monoclinic ordered Si<sub>2.5</sub>Ge<sub>0.5</sub>P<sub>4</sub> (space group Pm, monoclinic) by PET-OMat-S (machine-learned potential) (remark: without LO-TO splitting) → highest Γ-point phonon frequency 532 cm^-1
orthorhombic ordered Si<sub>0.5</sub>Sn<sub>0.5</sub> (space group Imm2, orthorhombic) by GFN1-xTB (tight binding) → atomic volume 27.1 Å3/atom
orthorhombic SrTiO<sub>3</sub> (strontium titanate) (space group Amm2, orthorhombic) by MACE-MPA-0 (machine-learned potential) → atomic volume 12.4 Å3/atom; vs lab value: SrTiO3 (Pm-3m): volume 11.91 Å³/atom (diffraction)
trigonal PbSi<sub>3</sub>C<sub>2</sub>Ge<sub>2</sub> (space group P3m1, trigonal), at 15 GPa by DFT (r2SCAN) → DOS within ~0.2 eV of E<sub>F</sub> 0.181 states/eV per atom
Mo4S5SeTe2 (space group Cm), +1.5% biaxial strain in the (100) plane, other dimensions held by PBE+rVV10L → theoretical electronic band gap 0.42 eV
In2NAs (space group P3m1), +0.5% biaxial strain in the (0001) plane by MACE-MPA-0 (machine-learned potential) → atomic volume 22.0 Å3/atom
hexagonal-diamond germanium (space group P6<sub>3</sub>/mmc, hexagonal), started as lonsdaleite by Tersoff (force field) → bulk modulus B 76 GPa; vs lab value: Ge (diamond, Fd-3m): bulk modulus 77.2 GPa (298 K)
cubic Sn (tin) (space group Pm-3m, cubic) by SCAN → atomic volume 28.4 Å3/atom; vs lab value: Sn (I41/amd): volume 27.06 Å³/atom (298 K, diffraction)
cubic intermetallic LiRuPb<sub>2</sub> (space group Fm-3m, cubic) by SevenNet-l3i5 (machine-learned potential) → atomic volume 20.0 Å3/atom
cubic perovskite NaMoO<sub>3</sub> by PET-MAD-S 1.6 (machine-learned potential) → polycrystalline P-wave velocity 7.975 km s⁻¹, polycrystalline transverse sound velocity 4.412 km s⁻¹, Debye temperature derived from elastic moduli 647.6 K
3C-SiC (space group F-43m), +1% biaxial strain in the (001) plane by PBEsol+D3 → electron effective mass m* 0.30 m_e; vs lab value: unstrained SiC (zincblende, F-43m): electron mass 0.31 m_e
orthorhombic VNbO<sub>4</sub> (vanadium niobium oxide) (space group Cmmm, orthorhombic), spins alternating (110) planes by DFT (PBEsol) → DOS within ~0.4 eV of E<sub>F</sub> 0.584 states/eV per atom, maximum local spin moment 1.136 μB, energy relative to the solution obtained from ferromagnetic initial spins 27.79 meV per V atom
orthorhombic ordered Hf<sub>0.75</sub>Zr<sub>0.25</sub>S<sub>2</sub> (space group Pmm2, orthorhombic) by DFT (PBEsol) → theoretical electronic band gap 0.57 eV
monoclinic ScYGa<sub>2</sub>N<sub>4</sub> (scandium yttrium gallium nitride) (space group Pm, monoclinic), on the lattice of ScInGa2N4 by DFT (PBEsol) → mean distance to the closest neighbouring atom 1.976 angstrom, mean distance between the yttrium site and the 4 closest atoms 2.191 angstrom
monoclinic Hf<sub>2</sub>ZrCN<sub>2</sub> (space group C2/m, monoclinic), C2/m order by DFT (PBE) → density ρ 11.14 g/cm3, mean distance to the closest neighbouring atom 2.274 angstrom, unit-cell edge length a 5.621 angstrom, unit cell dimension b 9.757 angstrom, c lattice constant 5.625 angstrom, lattice angle β of the conventional cell 109.3 degrees
MgGe2SnO5 (space group P3m1) by rVV10 → atomic volume 15.1 Å3/atom
monoclinic Al<sub>3</sub>PAsSb (space group Cm, monoclinic), +3% biaxial strain in the (001) plane by DFT (PBEsol) (remark: doubtful) → one-third of the trace of the high-frequency dielectric tensor 10.51
rock-salt CrN (space group Fm-3m) by MACE-MPA-0 (machine-learned potential) (remark: not the ground state; without LO-TO splitting) → highest Γ-point phonon frequency 223 cm^-1; vs lab value: CrN (Fm-3m): highest zone-centre phonon 403 cm⁻¹ (film, 300 K, far-infrared ellipsometry)
LaAl2P (space group P6222) by revTPSS → DOS within ~0.4 eV of E<sub>F</sub> 0.573 states/eV per atom
hexagonal LaIr<sub>3</sub>Si<sub>2</sub> (lanthanum iridium silicide) (space group P6/mmm, hexagonal) by PET-MAD-S 1.6 (machine-learned potential) → atomic volume 16.9 Å3/atom
rhombohedral In<sub>5</sub>Cl<sub>9</sub> (indium chloride) (space group R-3c, rhombohedral), at 1.5 GPa by revTPSS → orientationally averaged effective hole mass (harmonic average) 2.056 m_e
rhombohedral NaTiNCl (space group R3m, rhombohedral) by revPBE → atomic volume 15.7 Å3/atom
tetragonal ordered Hf<sub>0.5</sub>Ti<sub>0.5</sub>N (space group P4/mmm, tetragonal), -0.8% uniaxial strain along [110] by DFT (PBEsol) → DOS within ~0.2 eV of E<sub>F</sub> 0.390 states/eV per atom, mean Fermi speed 7.691 10⁵ m/s, strain-induced change in total energy 1.379 meV per atom, uniaxial stress σ (positive in tension) -5.144 GPa
monoclinic Al<sub>3</sub>B<sub>5</sub>As<sub>8</sub> (space group Pm, monoclinic) by DFT (r2SCAN) → DOS within ~0.4 eV of E<sub>F</sub> 0.215 states/eV per atom
orthorhombic ordered PbZr<sub>0.5</sub>Ti<sub>0.5</sub>O<sub>3</sub> (space group Pmm2, orthorhombic) by DFT (PBEsol) → maximum distance from Zr to its first-shell neighbors 2.295 angstrom
cubic hafnium oxide by DFT (PBEsol) → static dielectric constant κ 33.8; vs lab value: static permittivity 22 (single crystal, 298 K, stabilized with 15% yttria)
hexagonal ordered W<sub>0.5</sub>Mo<sub>0.5</sub>SeTe (space group P-6m2, hexagonal), -1.2% biaxial strain in the (0001) plane by r2SCAN+rVV10 → orientationally averaged effective hole mass (harmonic average) 0.650 m_e
AuCu3Sn4 (space group Pmma), +1% biaxial strain in the (001) plane by DFT (PBEsol) → atomic volume 19.7 Å3/atom
tetragonal KLiTe (potassium lithium telluride) (space group P4/nmm, tetragonal), +2% biaxial strain in the (001) plane by GW (G₀W₀@LDA) → theoretical E<sub>g</sub> (direct) 3.623 eV
orthorhombic ordered Hf<sub>0.5</sub>Zr<sub>0.5</sub>O<sub>2</sub> (space group Cmmm, orthorhombic) by GW (G₀W₀@PBE) → theoretical E<sub>g</sub> (direct) 5.140 eV
layered perovskite Sr2RuO4 (space group I4/mmm), +2.25% shear strain between [100] and [001] by DFT (PBE) → DOS within ~0.2 eV of E<sub>F</sub> 0.508 states/eV per atom, spin polarisation of the electronic states near the Fermi level 9.54 %, maximum local spin moment 0.193 μB, strain-induced change in total energy 1.358 meV per atom, shear stress σ<sub>s</sub> 1.386 GPa
trigonal V<sub>6</sub>CN<sub>2</sub> (space group P312, trigonal) by DFT (PBEsol) → ΔE<sub>f</sub> -0.91 eV atom⁻¹